Calculated properties

Crystal, Space group, System, Functional, Remark, Result, expt.
WPtNi, "P4/nmm, #129", -, r²SCAN, -, formation enthalpy -0.08 eV per atom, -
In5AlN6, "P3m1, #156", -, r²SCAN+SOC, -, formation enthalpy -0.28 eV per atom, -
Na2PbSnCl6, "R3, #146", -2% uniaxial strain along [0001], CHGNet 0.3.0 (machine-learned potential), -, atomic volume 28.7 Å3/atom, -
Cd4SnSe5, "I4/mmm, #139", -, LDA, -, atomic volume 22.6 Å3/atom, -
L12 Ni3Sn, "Pm-3m, #221", +1.6% uniaxial strain along [001], HSE06, -, atomic volume 12.6 Å3/atom, unstrained Ni3Sn (Pm-3m): volume 13.03 Å³/atom (diffraction)
NbTa2W3, Cmm2, -, PBEsol, without LO-TO splitting, ω_max(Γ) 216 cm^-1, -
BaPdF6, Fm-3m, -, r²SCAN, doubtful, electron band mass 1.30 m_e, -
CoNiAgIr, "Pmm2, #25", on the lattice of CoNiAgCu, MS-B86bl, -, N(E) within ~0.2 eV of EF 1.015 states/eV per atom; average electron speed at the Fermi level 3.137 10⁵ m/s; spin polarisation near the Fermi level -41.03 %; highest spin moment of any atom 1.934 Bohr magnetons, -
MoTi3C2Si2, Pmm2, -, r²SCAN+SOC, -, atomic volume 13.5 Å3/atom, -
AuC2N3, "Cmcm, #63", "+2.4% biaxial strain in the (001) plane, other dimensions held", rev-vdW-DF2, -, calculated min. direct gap 2.686 eV, -
LiTiNO, "Pmmn, #59", -, PBEsol, -, atomic volume 9.0 Å3/atom, -
Cs2K3NaH4Cl2, "C2, #5", -, r²SCAN, -, calculated energy band gap 2.79 eV, -
cinnabar (mercuric sulfide), -, -, SevenNet-l3i5+D3(BJ) (machine-learned potential), -, atomic volume 24.1 Å3/atom, volume 23.55 Å³/atom (diffraction)
Ta2Mo2CN, Imm2, -, BEEF-vdW, doubtful: it includes the strain energy of another functional's geometry, formation enthalpy -0.41 eV per atom, -
P2Te, "P2_1/m, #11", -, HSE06+D3(BJ), doubtful: it includes the strain energy of another functional's geometry, formation enthalpy 0.12 eV per atom, -
Mn4GaAl, "Cmmm, #65", -, HSEsol, -, lowest q = 0 optical phonon frequency ν_opt (minus sign if imaginary) -424.6 cm^-1, -